Simulation summary

crystal & space group & system & lab value & method & atomic volume [Å3/atom] \\
\hline
tetragonal scheelite bismuth vanadium tetraoxide & I4$_1$/a, #88 & - & BiVO4 (Pbcn): volume 13.44 Å³/atom (diffraction) & DFT (r2SCAN) & 12.7 \\
In$_5$P$_3$As$_2$ & Imm2, #44 & - & - & DFT-PBEsol & 26.5 \\
TaRu$_5$Si$_4$ (tantalum ruthenium silicide) & P4/mmm, #123 & biaxial ε$_∥$ = +0.75%, (110) plane & - & hybrid DFT (HSE06) & 12.9 \\
Hf3PtS7Te & R3m & - & - & r2SCAN+rVV10 & 22.8 \\
BiSeBr (bismuth selenide bromide) & P2$_1$/m, #11 & - & - & PET-MAD-S 1.6+D3(BJ) (machine-learned potential) & 32.2 \\
intermetallic Y$_2$ScRh$_3$ & P4/mmm, #123 & - & - & DFT (r2SCAN) & 18.8 \\
Nb2ReS8Zr & P3m1 & - & - & r2SCAN+D3(BJ) & 19.8 \\
Ba2IrZnN & P4/mmm & - & - & N12 & 24.8 \\
γ-copper monobromide & F$\bar{4}$3m, #216 & 0.5 GPa & CuBr (F-43m) at ambient pressure: volume 23.03 Å³/atom (diffraction) & DFT (r2SCAN) & 22.4 \\
ScAlWO$_6$ (scandium aluminum tungsten oxide) & P312, #149 & - & - & DFT (r2SCAN) & 10.7 \\
CuSiAsTe & R3m, #160 & - & - & DFT-PBEsol & 23.1 \\
Be2C3 & Pnnm & +3.6% uniaxial strain along [010] & - & DFT (LDA) & 8.1 \\